Pd3Ni5Ge4 (Pm), Pt-for-Pd substitution (Pt_Pd) (site 1 of 3), on 1 of 6 sublattice sites / r²SCAN / lattice constant a: 5.079 angstrom / length of lattice vector b: 3.686 angstrom / cell parameter along the c axis: 8.354 angstrom / average distance from the impurity site to the 13 nearest atoms: 2.795 angstrom / change in cell volume per atom: 0.005 %
La6Pd13Zn4 (Im-3m), Pt-for-Pd substitution (Pt_Pd) (6-fold site), on 1 of 26 sublattice sites / r²SCAN / lattice constant a: 9.712 angstrom / average distance from the impurity site to the 6 nearest atoms: 2.944 angstrom / change in cell volume per atom: -0.031 %
GdF3 (Pnma) / GGA-PBEsol / lattice constant a: 6.512 angstrom / length of lattice vector b: 6.955 angstrom / cell parameter along the c axis: 4.376 angstrom / theoretical density: 7.180 g/cm3 / nearest-neighbor distance averaged over all atoms: 2.330 angstrom / minimum interatomic distance: 2.328 angstrom; vs experimental value: a = 6.573, b = 6.986, c = 4.39 Å (orthorhombic beta-YF3 type, single crystal, 293 K, Pnma setting, single-crystal XRD, on the paper's own axes), density = 7.047 g/cm³
K2Cr3O10 (P21/c) / GGA-PBEsol / lattice constant a: 7.443 angstrom / length of lattice vector b: 17.63 angstrom / cell parameter along the c axis: 9.621 angstrom
Sc4Ir2Au (R-3m), Mg-for-Sc substitution (Mg_Sc) (11-fold site), on 1 of 16 sublattice sites / r²SCAN / lattice constant a: 4.587 angstrom / cell parameter along the c axis: 22.04 angstrom / average distance from the impurity site to the 11 nearest atoms: 2.972 angstrom / change in cell volume per atom: -0.572 %
Sr3Mg2Cu2As4 (P-3m1), In-for-Mg substitution (In_Mg), 12.5% In doping / r²SCAN / lattice constant a: 4.317 angstrom / cell parameter along the c axis: 16.04 angstrom / average distance from the impurity site to the 4 nearest atoms: 2.691 angstrom / change in cell volume per atom: 0.371 %
AgAlS2 (P3m1), Ta-for-Ag substitution (Ta_Ag), on 1 of 9 sublattice sites / r²SCAN / lattice constant a: 3.514 angstrom / cell parameter along the c axis: 6.917 angstrom / average distance from the impurity site to the 4 nearest atoms: 2.561 angstrom / change in cell volume per atom: 0.802 %
Ti2NbSi6 (C222) / r²SCAN / lattice constant a: 4.746 angstrom / length of lattice vector b: 8.194 angstrom / cell parameter along the c axis: 6.564 angstrom
ScBi2S4Br (C2/m), Te-for-Br substitution (Te_Br), on 1 of 6 sublattice sites / HSE / lattice constant a: 12.68 angstrom / length of lattice vector b: 3.837 angstrom / cell parameter along the c axis: 9.643 angstrom / average distance from the impurity site to the 14 nearest atoms: 3.732 angstrom / change in cell volume per atom: 0.433 %
ordered Si0.5Sn0.5 (Cm), Al-for-Sn substitution (Al_Sn) (site 5 of 5), on 1 of 15 sublattice sites / r²SCAN / lattice constant a: 7.340 angstrom / length of lattice vector b: 4.240 angstrom / cell parameter along the c axis: 17.44 angstrom / average distance from the impurity site to the 4 nearest atoms: 2.537 angstrom / change in cell volume per atom: -1.152 %
Pb2CGe (R3m), N-for-C substitution (N_C), 25% N doping / r²SCAN / lattice constant a: 4.114 angstrom / cell parameter along the c axis: 20.77 angstrom / average distance from the impurity site to the 4 nearest atoms: 2.420 angstrom / change in cell volume per atom: 0.659 %
V2Al3 (P4/m), Ge-for-Al substitution (Ge_Al) (next to 6 Al and 6 V), on 1 of 18 sublattice sites / r²SCAN / lattice constant a: 6.041 angstrom / cell parameter along the c axis: 3.898 angstrom / average distance from the impurity site to the 12 nearest atoms: 2.723 angstrom / change in cell volume per atom: -0.182 %
scheelite ScVO4, Ni-for-vanadium substitution (Ni_V), on 1 of 4 sublattice sites / r²SCAN / lattice constant a: 4.861 angstrom / cell parameter along the c axis: 10.60 angstrom / average distance from the impurity site to the 4 nearest atoms: 1.764 angstrom / change in cell volume per atom: 0.175 %
Cu2TlAlSe4 (I-42m), Mn-for-Cu substitution (Mn_Cu), on 1 of 8 sublattice sites / r²SCAN / lattice constant a: 5.849 angstrom / cell parameter along the c axis: 11.25 angstrom / average distance from the impurity site to the 4 nearest atoms: 2.532 angstrom / change in cell volume per atom: 2.086 %
MgScAg2F7 (Imm2), Cl-for-F substitution (Cl_F) (site 1 of 6), on 1 of 28 sublattice sites / HSE / lattice constant a: 7.719 angstrom / length of lattice vector b: 10.49 angstrom / cell parameter along the c axis: 7.858 angstrom / average distance from the impurity site to the 2 nearest atoms: 2.624 angstrom / change in cell volume per atom: 2.128 %
LiInSe2 (I4_1/amd) / r²SCAN / lattice constant a: 5.615 angstrom / cell parameter along the c axis: 11.18 angstrom